First-principles data

compound, symmetry, functional, theoretical band gap [eV], measured
SnSSe, C2/m, PBE+D3(BJ), 0.70, "SnSSe (alloy, P-3m1): band gap 1.59 eV (nanostructure, diffuse reflectance)"